Simulation summary

| crystal | space group | case | theory | result | experiment |
|---|---|---|---|---|---|
| AuZrPO$_5$ | C2/c | - | r2SCAN | ρ$_{calc}$ 5.970 g cm⁻³; nearest-neighbor distance averaged over all atoms 1.730 Å; lattice constant a 7.532 Å; lattice constant b 8.460 Å; c lattice constant 7.818 Å; lattice parameter β (conventional cell) 116.9 degrees | - |
| NaAu$_3$ZrTe$_4$ (sodium gold zirconium telluride) | Ima2 | - | PBEsol | ρ$_{calc}$ 7.512 g cm⁻³; nearest-neighbor distance averaged over all atoms 2.790 Å; lattice constant a 8.592 Å; lattice constant b 10.42 Å; c lattice constant 12.00 Å | - |
| Mg$_2$HgZnS$_4$ (magnesium mercury zinc sulfide) | Cm | - | HSE06 | ρ$_{calc}$ 4.051 g cm⁻³; nearest-neighbor distance averaged over all atoms 2.412 Å; lattice constant a 13.22 Å; lattice constant b 4.001 Å; c lattice constant 6.968 Å; lattice parameter β (conventional cell) 99.94 degrees | - |
| intermetallic RhCu$_3$Al$_4$ | P4/mmm | - | r2SCAN | ρ$_{calc}$ 6.407 g cm⁻³; nearest-neighbor distance averaged over all atoms 2.557 Å; lattice constant a 2.996 Å; c lattice constant 11.60 Å; avg. NN distance at the Rh site (8 neighbors) 2.569 Å | - |
| Hf6CSb | R-3 | - | r2SCAN | ρ$_{calc}$ 12.48 g cm⁻³; nearest-neighbor distance averaged over all atoms 2.349 Å; lattice constant a 8.584 Å; c lattice constant 7.534 Å; mean first-shell distance at the Hf site 2.244 Å | - |
| intermetallic WCuAl | Imma | - | r2SCAN | ρ$_{calc}$ 11.39 g cm⁻³; nearest-neighbor distance averaged over all atoms 2.533 Å; lattice constant a 4.775 Å; lattice constant b 4.957 Å; c lattice constant 6.761 Å; avg. NN distance at the W site (16 neighbors) 2.868 Å | - |
| Fe$_3$S$_4$ (iron sulfide) | C2/m | - | PBEsol | ρ$_{calc}$ 5.593 g cm⁻³; nearest-neighbor distance averaged over all atoms 2.193 Å; lattice constant a 10.84 Å; lattice constant b 3.273 Å; c lattice constant 5.522 Å; lattice parameter β (conventional cell) 116.3 degrees | b = 3.42 Å (X-ray diffraction, on the paper's own axes); Fe3S4 (greigite, Fd-3m): density 4 g/cm³ |
| C$_3$Si$_5$ | Pmm2 | - | r2SCAN | ρ$_{calc}$ 2.825 g cm⁻³; nearest-neighbor distance averaged over all atoms 1.954 Å; lattice constant a 3.199 Å; lattice constant b 3.344 Å; c lattice constant 9.695 Å; avg. NN distance at the C site (4 neighbors) 1.912 Å | - |
| intermetallic YTi$_2$Co$_3$ | P4/mmm | - | PBEsol | ρ$_{calc}$ 7.068 g cm⁻³; nearest-neighbor distance averaged over all atoms 2.550 Å; lattice constant a 2.966 Å; c lattice constant 9.653 Å; avg. NN distance at the Ti site (8 neighbors) 2.511 Å | - |
| Ba$_8$Te$_3$SeH$_8$ | C2/m | - | PBEsol | ρ$_{calc}$ 5.208 g cm⁻³; nearest-neighbor distance averaged over all atoms 2.797 Å; lattice constant a 12.12 Å; lattice constant b 12.13 Å; c lattice constant 7.440 Å; lattice parameter β (conventional cell) 113.9 degrees | - |
| intermetallic BaCoBi$_2$ | Cmcm | alternating spin-up and spin-down (001) planes | r2SCAN | ρ$_{calc}$ 8.530 g cm⁻³; nearest-neighbor distance averaged over all atoms 2.896 Å | - |
| TiPd | P4/mmm | - | r2SCAN | ρ$_{calc}$ 8.182 g cm⁻³; nearest-neighbor distance averaged over all atoms 2.748 Å; avg. NN distance at the Pd site (8 neighbors) 2.748 Å | - |